Simulation summary

LiMnPO4 [I-4] by PBE => largest spin moment on one atom 4.551 μB, energy relative to the Pnma structure 33.17 meV/atom [experimental value: LiMnPO4 (olivine, Pnma): ordered moment 4.29 μB (for Mn)]
ordered Cd0.25Zn0.75O [Amm2], -1% biaxial strain parallel to (001) by vdW-DF2 => electron effective mass 0.09 m_e
AgLiZnS2 [I-4m2] by PBEsol => hole mass (harmonic mean over directions) 0.498 m_e
stannite Cu2HgSiTe4 by r2SCAN => lattice constant a 6.152 Å, lattice constant c 11.85 Å, density 6.415 g/cm³, mean distance to the nearest neighbour 2.597 Å [experimental value: a = 6.092, c = 11.831 Å (tetragonal), density 6.551 g/cm³ (stannite, 300 K, X-ray)]
RuNbO4 [Cmmm], +2.4% (100) biaxial strain, out-of-plane dimension fixed by LAK => magnetic moment 0.17 μB/atom
Sn3Pb3SeS2Te3 [Cm] by rev-vdW-DF2 (remark: doubtful: it includes the strain energy of another functional's geometry) => formation energy -0.47 eV/atom
BiRuO3 [P4mm], under 20 GPa by rev-vdW-DF2 => density of states within about 0.2 eV of the Fermi level 0.568 states/eV per atom
CaMoO3 [Cmcm] by PBEsol => volume 11.1 Å³/atom [experimental value: CaMoO3 (Pnma): volume 11.84 Å³/atom (diffraction)]